First-principles data

crystal  space group  theory  volume [Å3/atom]  measured
LuNiGa₄  Cmcm, no. 63  DFT-r2SCAN  16.3  -
HgAs₂O₆  P6₃/mcm, no. 193  DFT-r2SCAN  11.5  HgAs2O6 (P-31m): volume = 11.28 Å³/atom (293 K, diffraction)